Zr2MnIr2CuAl2 (space group P-4m2, no. 115), P-4m2 configuration, 100% heteroatomic pairs / r²SCAN / unit-cell edge length a 4.401 angstrom / length of lattice vector c 6.286 angstrom / crystal density 10.08 g/cm³ / mean nearest-neighbour (NN) spacing 2.689 angstrom
LiMgFeO3 (space group Imm2, no. 44), -0.75% strain applied along the [001] axis / r²SCAN / unit-cell edge length a 2.957 angstrom / b-axis lattice constant 4.082 angstrom / length of lattice vector c 8.854 angstrom / crystal density 4.198 g/cm³ / mean nearest-neighbour (NN) spacing 2.036 angstrom / shortest O nearest-neighbour distance 2.024 angstrom
C3H2F6O4S2 (space group P2_1, no. 4), at a pressure of 1 GPa / HSE06+D3 / unit-cell edge length a 5.113 angstrom / b-axis lattice constant 8.966 angstrom / length of lattice vector c 8.890 angstrom / crystal density 2.334 g/cm³ / mean nearest-neighbour (NN) spacing 1.316 angstrom / shortest S nearest-neighbour distance 1.412 angstrom [measured: C3H2F6O4S2 (P21): a = 5.429, b = 9.24, c = 9.298 Å (294 K, X-ray diffraction, on the paper's own axes)]
C10HgMn2O10 (space group P-1, no. 2) / r2SCAN+rVV10 / unit-cell edge length a 6.092 angstrom / b-axis lattice constant 6.117 angstrom / length of lattice vector c 9.242 angstrom / crystal density 2.894 g/cm³ / mean nearest-neighbour (NN) spacing 1.267 angstrom / shortest O nearest-neighbour distance 1.144 angstrom [measured: a = 6.325 Å (single crystal, single-crystal X-ray diffraction, on the paper's own axes)]
Co7Ag (space group P-6m2, no. 187), +1.2% strain applied along the [11-20] axis / PBEsol / unit-cell edge length a 5.045 angstrom / length of lattice vector c 4.029 angstrom / crystal density 9.650 g/cm³ / mean nearest-neighbour (NN) spacing 2.446 angstrom / shortest Ag nearest-neighbour distance 2.519 angstrom / longest center-to-vertex distance in the Ag coordination polyhedron 2.554 angstrom
K2CdGe (space group Cmcm, no. 63), at a pressure of 3 GPa / HSE06 / unit-cell edge length a 10.09 angstrom / b-axis lattice constant 7.908 angstrom / length of lattice vector c 6.047 angstrom / crystal density 3.623 g/cm³ / mean nearest-neighbour (NN) spacing 3.000 angstrom / shortest K nearest-neighbour distance 3.417 angstrom
AuIn2 (space group Pnma), +1% biaxial strain in the (010) plane / r²SCAN / unit-cell edge length a 7.595 angstrom / b-axis lattice constant 4.124 angstrom / length of lattice vector c 8.702 angstrom / crystal density 10.40 g/cm³ / mean nearest-neighbour (NN) spacing 2.841 angstrom / shortest In nearest-neighbour distance 2.760 angstrom [measured: unstrained AuIn2 (Fm-3m): density 10.3 g/cm³]
C6Al2Cl10N2S4 (space group P-1, no. 2), at a pressure of 1.5 GPa / HSE06+D3 / unit-cell edge length a 6.801 angstrom / b-axis lattice constant 7.067 angstrom / length of lattice vector c 11.28 angstrom / crystal density 2.147 g/cm³ / mean nearest-neighbour (NN) spacing 1.753 angstrom / shortest Cl nearest-neighbour distance 1.675 angstrom [measured: C6Al2Cl10N2S4 (P-1): a = 7.202, b = 7.229, c = 11.284 Å (293 K, X-ray diffraction, on the paper's own axes)]
URu3B2 (space group P6/mmm, no. 191) / PBEsol / unit-cell edge length a 5.445 angstrom / length of lattice vector c 2.940 angstrom / crystal density 12.38 g/cm³ / mean nearest-neighbour (NN) spacing 2.284 angstrom [measured: a = 5.476, c = 2.96 Å (diffraction)]
ordered In0.8Ga0.2N (space group I-4m2, no. 119) / r²SCAN / unit-cell edge length a 3.459 angstrom / length of lattice vector c 24.63 angstrom / crystal density 6.752 g/cm³ / mean nearest-neighbour (NN) spacing 2.109 angstrom
Ag4Sn3Se8 (space group R-3m, no. 166), (11-20) in-plane biaxial strain of -2.4% / r²SCAN / unit-cell edge length a 7.865 angstrom / length of lattice vector c 20.02 angstrom / crystal density 6.436 g/cm³ / mean nearest-neighbour (NN) spacing 2.646 angstrom / shortest Sn nearest-neighbour distance 2.701 angstrom / longest center-to-vertex distance in the Sn coordination polyhedron 2.758 angstrom
TlSeS (space group P21/c), at 3 GPa / rev-vdW-DF2 / unit-cell edge length a 5.051 angstrom / b-axis lattice constant 8.655 angstrom / length of lattice vector c 7.023 angstrom / crystal density 6.982 g/cm³ / mean nearest-neighbour (NN) spacing 2.507 angstrom / shortest S nearest-neighbour distance 2.536 angstrom
HfTe5 (space group Cmcm, no. 63) / r2SCAN+D3(BJ) / unit-cell edge length a 3.992 angstrom / b-axis lattice constant 14.73 angstrom / length of lattice vector c 13.66 angstrom / crystal density 6.752 g/cm³ / mean nearest-neighbour (NN) spacing 2.881 angstrom / shortest Hf nearest-neighbour distance 2.942 angstrom [measured: a = 3.964, b = 14.443, c = 13.684 Å (10 K, powder diffraction, on the paper's own axes), density 6.858 g/cm³ (X-ray lattice constants)]
Sn2Ta2SSe7 (space group P3m1, no. 156) / r2SCAN+D3(BJ) / unit-cell edge length a 3.648 angstrom / length of lattice vector c 24.82 angstrom / crystal density 6.875 g/cm³ / mean nearest-neighbour (NN) spacing 2.627 angstrom / shortest Se nearest-neighbour distance 2.623 angstrom / longest center-to-vertex distance in the Se coordination polyhedron 2.666 angstrom
AlBN2 (space group P-4m2, no. 115) / PBEsol / unit-cell edge length a 2.793 angstrom / length of lattice vector c 8.223 angstrom / crystal density 3.407 g/cm³ / mean nearest-neighbour (NN) spacing 1.711 angstrom / shortest N nearest-neighbour distance 1.637 angstrom / longest center-to-vertex distance in the N coordination polyhedron 1.843 angstrom
PbSiCSn (space group Pmm2, no. 25) / r²SCAN / unit-cell edge length a 3.314 angstrom / b-axis lattice constant 3.519 angstrom / length of lattice vector c 14.85 angstrom / crystal density 7.020 g/cm³ / mean nearest-neighbour (NN) spacing 2.367 angstrom
SrAu2F12 (space group P-4m2, no. 115) / HSE06+D3 / unit-cell edge length a 6.108 angstrom / length of lattice vector c 6.790 angstrom / crystal density 4.650 g/cm³ / mean nearest-neighbour (NN) spacing 1.950 angstrom
TiAu4 (space group I4/m), +1% biaxial strain in the (001) plane / r²SCAN / unit-cell edge length a 6.599 angstrom / length of lattice vector c 3.909 angstrom / crystal density 16.30 g/cm³ / mean nearest-neighbour (NN) spacing 2.802 angstrom / shortest Au nearest-neighbour distance 2.794 angstrom / longest center-to-vertex distance in the Au coordination polyhedron 3.068 angstrom [measured: unstrained TiAu4 (tI10, I4/m): a = 6.485, c = 4.002 Å]
Hg2CdSeTe2 (space group P3m1, no. 156) / r²SCAN / unit-cell edge length a 4.554 angstrom / length of lattice vector c 11.14 angstrom / crystal density 7.036 g/cm³ / mean nearest-neighbour (NN) spacing 2.763 angstrom
Co5Pd2 (space group Immm, no. 71), in the ferromagnetic phase / PBEsol / unit-cell edge length a 2.575 angstrom / b-axis lattice constant 3.475 angstrom / length of lattice vector c 18.35 angstrom / crystal density 10.26 g/cm³ / mean nearest-neighbour (NN) spacing 2.438 angstrom
La2Zr2O7 (space group C2/m, no. 12) / HSE06 / unit-cell edge length a 7.124 angstrom / b-axis lattice constant 10.10 angstrom / length of lattice vector c 5.657 angstrom / crystal density 4.758 g/cm³ / mean nearest-neighbour (NN) spacing 2.054 angstrom / conventional unit-cell parameter β 100.9 deg [measured: La2Zr2O7 (Fd-3m): density 6.05 g/cm³]
C8H20Cu2I2N4S4 (space group P-1), +1.5% biaxial strain in the (010) plane / HSE06+D3 / unit-cell edge length a 7.540 angstrom / b-axis lattice constant 7.982 angstrom / length of lattice vector c 9.516 angstrom / crystal density 2.239 g/cm³ / mean nearest-neighbour (NN) spacing 1.286 angstrom / shortest N nearest-neighbour distance 1.008 angstrom [measured: C8H20Cu2I2N4S4 (P-1): a = 7.429, b = 8.076, c = 9.614 Å (single crystal, 296 K, single-crystal X-ray diffraction, on the paper's own axes)]
PdNi2 (space group P-3m1, no. 164) / PBEsol / unit-cell edge length a 2.598 angstrom / length of lattice vector c 6.158 angstrom / crystal density 10.33 g/cm³ / mean nearest-neighbour (NN) spacing 2.475 angstrom / shortest Ni nearest-neighbour distance 2.414 angstrom / longest center-to-vertex distance in the Ni coordination polyhedron 2.608 angstrom
Zr2NiGeSi (space group C2/m, no. 12), (001) in-plane biaxial strain of +2.4% / r²SCAN / unit-cell edge length a 10.12 angstrom / b-axis lattice constant 4.001 angstrom / length of lattice vector c 9.513 angstrom / crystal density 6.739 g/cm³ / mean nearest-neighbour (NN) spacing 2.515 angstrom / shortest Ni nearest-neighbour distance 2.315 angstrom
Ba2CuAgSb2 (space group P-6m2) / r²SCAN / unit-cell edge length a 4.745 angstrom / length of lattice vector c 9.433 angstrom / crystal density 6.226 g/cm³ / mean nearest-neighbour (NN) spacing 3.027 angstrom / shortest Ag nearest-neighbour distance 2.740 angstrom / longest center-to-vertex distance in the Ag coordination polyhedron 2.740 angstrom
InPbSb (space group P6_3mc, no. 186), (0001) in-plane biaxial strain of -3% / r²SCAN / unit-cell edge length a 4.269 angstrom / length of lattice vector c 11.67 angstrom / crystal density 8.001 g/cm³ / mean nearest-neighbour (NN) spacing 3.031 angstrom / shortest Sb nearest-neighbour distance 2.992 angstrom / longest center-to-vertex distance in the Sb coordination polyhedron 3.109 angstrom
Ba2MgF6 (space group I4/mmm, no. 139) / HSE06 / unit-cell edge length a 4.042 angstrom / length of lattice vector c 16.54 angstrom / crystal density 5.076 g/cm³ / mean nearest-neighbour (NN) spacing 2.245 angstrom
Ni3AgSn2Sb (space group Cm, no. 8), (100) in-plane biaxial strain of -1.5% / r²SCAN / unit-cell edge length a 12.27 angstrom / b-axis lattice constant 4.062 angstrom / length of lattice vector c 4.977 angstrom / crystal density 8.940 g/cm³ / mean nearest-neighbour (NN) spacing 2.525 angstrom / shortest Ni nearest-neighbour distance 2.485 angstrom
NbS2 (space group P6_3/mmc, no. 194), initially P63/mmc / r2SCAN+D3(BJ) / unit-cell edge length a 3.351 angstrom / length of lattice vector c 23.57 angstrom / crystal density 4.549 g/cm³ / mean nearest-neighbour (NN) spacing 2.472 angstrom / shortest distance between niobium and a neighbouring atom 2.468 angstrom [measured: NbS2 (rhombohedral, R3m): density 4.4 g/cm³ (298 K)]
Co21Ga2B6 (space group Fm-3m, no. 225), at a pressure of 4 GPa / r²SCAN / unit-cell edge length a 10.34 angstrom / crystal density 8.667 g/cm³ / mean nearest-neighbour (NN) spacing 2.093 angstrom / shortest B nearest-neighbour distance 2.036 angstrom / longest center-to-vertex distance in the B coordination polyhedron 2.081 angstrom / ΔV/V0 -1.629 %
Ba5V5O14 (space group P-3m1, no. 164), (0001) in-plane biaxial strain of +0.5% / r²SCAN / unit-cell edge length a 5.803 angstrom / length of lattice vector c 12.01 angstrom / crystal density 5.524 g/cm³ / mean nearest-neighbour (NN) spacing 2.038 angstrom / shortest O nearest-neighbour distance 1.701 angstrom / longest center-to-vertex distance in the O coordination polyhedron 2.009 angstrom [measured: unstrained Ba5V5O14 (P-3m1): a = 5.78, c = 11.897 Å (powder, Guinier XRD)]
Zr2FeIr (space group P4/mmm, no. 123), ferromagnetic alignment / PBEsol / unit-cell edge length a 4.520 angstrom / length of lattice vector c 3.251 angstrom / crystal density 10.76 g/cm³ / mean nearest-neighbour (NN) spacing 2.784 angstrom